Calculated properties

Al2GaB3N6 (Amm2, orthorhombic)
functional: PBE+D3(BJ)
a-axis lattice constant: 5.690 angstrom
lattice constant b: 2.791 angstrom
cell parameter along the c axis: 15.12 angstrom
ρ_calc: 3.321 g/cm³
mean distance to the closest neighbouring atom: 1.571 angstrom

Cu2In2S3Se (C2), +1% uniaxial strain along [010], other dimensions held
functional: r²SCAN
calculated lowest direct bandgap: 0.252 eV
measured: CuInSe0.5S1.5 (alloy, I-42d): band gap 1.33 eV (film, 295 K, optical transmission)

silver subfluoride (Ag2F) (P-3m1)
functional: GGA-PBE
formation energy: -0.70 eV atom⁻¹
measured: formation enthalpy -212 kJ/mol

hcp titanium, +0.8% isotropic strain within the (0001) plane
functional: GFN1-xTB (tight binding)
E(ε) − E(0): 2.564 meV/atom
avg. in-plane stress (+ = tension): 2.015 GPa

FeRuBi2O6 (R3, rhombohedral), biaxially strained by +2% in the (0001) plane, cell otherwise fixed
functional: GGA-PBEsol
net spin moment: 0.38 μ_B/atom

SnZr3Ba4O12 (P4/mmm, tetragonal)
functional: r²SCAN
formation energy: -3.32 eV atom⁻¹

Al3Co2Mn3 (P-6m2, hexagonal)
functional: GGA-PBE
net spin moment: 1.34 μ_B/atom

RbAlO2 (rubidium aluminate) (Pna2_1, orthorhombic), -1% isotropic strain within the (001) plane
functional: SevenNet-l3i5+D3(BJ) (machine-learned potential)
remark: doubtful
E(ε) − E(0): 1.844 meV/atom
avg. in-plane stress (+ = tension): -1.899 GPa

Ti2ZrHfO8 (Pm, monoclinic)
functional: GGA-PBEsol
mean atomic volume: 18.7 Å³ per atom

MoW3S2Se6 (P3m1, trigonal), under uniaxial strain of -2.4% in the [11-20] direction
functional: rev-vdW-DF2
hole effective mass mh* harmonically averaged over directions: 1.085 m_0

MgSnCd2O4 (P4mm, tetragonal)
functional: LDA+U
remark: doubtful: the gap is so narrow that the bands may be inverted
hole effective mass mh* harmonically averaged over directions: 1.350 m_0

GeSi5 (I-4m2)
functional: GFN1-xTB (tight binding)
remark: without LO-TO splitting
highest-frequency Γ mode without LO–TO splitting: 439 1/cm

Hf4CN3 (Cmmm)
functional: LDA
near-Fermi-level density of states (DOS, window half-width ≈ 0.2 eV): 0.275 states/eV per atom

Sn2GeSi7 (Imm2)
functional: GGA-PBEsol
mean atomic volume: 22.8 Å³ per atom

Ga2Y (P6/mmm, hexagonal)
functional: PW91
near-Fermi-level density of states (DOS, window half-width ≈ 0.2 eV): 0.418 states/eV per atom
avg. Fermi velocity vF: 6.296 10⁵ m/s
shear modulus (VRH average): 51.83 GPa
Hill Young's modulus EH: 126.1 GPa
c11: 169.7 GPa
c12: 55.42 GPa

TiNb3O8 (C2/m, monoclinic), biaxially strained by -4.5% in the (001) plane, cell otherwise fixed
functional: MACE-MPA-0 (machine-learned potential)
E(ε) − E(0): 70.61 meV/atom
avg. in-plane stress (+ = tension): -21.25 GPa

Pb3C2Ge (P6_3mc, hexagonal)
functional: rev-vdW-DF2
calculated energy band gap: 0.00 eV

Ni2SrAs2 (I4/mmm, tetragonal), +3% isotropic strain within the (001) plane
functional: GGA-PBE
near-Fermi-level density of states (DOS, window half-width ≈ 0.2 eV): 0.545 states/eV per atom
E(ε) − E(0): 9.600 meV/atom
avg. in-plane stress (+ = tension): 3.354 GPa

RuNi (P4/mmm, tetragonal)
functional: PET-OMat-S (machine-learned potential)
mean atomic volume: 12.3 Å³ per atom

ordered W0.75Mo0.25O3 (P4/mmm, tetragonal)
functional: GGA-PBEsol
shear modulus (VRH average): 127.4 GPa
Hill Young's modulus EH: 324.9 GPa
c11: 628.7 GPa
c12: 47.25 GPa
c13: 46.24 GPa

manganese metagermanate ilmenite, +1.6% isotropic strain within the (0001) plane
functional: GGA-PBE
calculated lowest direct bandgap: 1.033 eV

Ga3NSe3 (P-62m, hexagonal)
functional: PBE+D3(BJ)
electron band mass: 0.25 m_0

ordered In0.5Al0.5N (P-6m2, hexagonal)
functional: GW (G0W0 from PBE)
calculated energy band gap: 1.27 eV
measured: In0.5Al0.5N (alloy, wurtzite, P63mc): optical gap 2.56 eV (film, sputtered on sapphire, degenerate n-type 10^20-10^21 cm-3, Burstein-Moss shifted)

MnNi3 (P4/mmm), -1.6% uniaxial strain along [001]
functional: GGA-PBE
average strain perpendicular to the loading direction: 0.636 %